Simulation summary

delafossite InCuO$_{2}$ (R$\bar{3}$m)
functional: r2SCAN-L
calculated maximum gap around the Fermi energy: 0.574 eV
calculated energy separation between the highest filled and lowest empty states: 0.574 eV

monoclinic Sn$_{3}$Ge$_{4}$S$_{3}$Te$_{4}$ (Cm), $\mathrm{Va_{S}}^{0}$ center (site 1 of 3), supercell size: 42 atoms
functional: DFT-HSE06
calculated maximum gap around the Fermi energy: 0.371 eV
calculated energy separation between the highest filled and lowest empty states: 0.050 eV

TiS3 (P21/m)
functional: r2SCAN+D3(BJ)
calculated maximum gap around the Fermi energy: 0.492 eV
calculated energy separation between the highest filled and lowest empty states: 0.492 eV
observed: optical gap = 1.0 eV (rounded literature value)

MgGaAlO4 (C2/m), neutral O vacancy (next to 1 Al, 1 Ga and 2 Mg), 42-atom cell
functional: HISS
calculated maximum gap around the Fermi energy: 4.904 eV
calculated energy separation between the highest filled and lowest empty states: 4.904 eV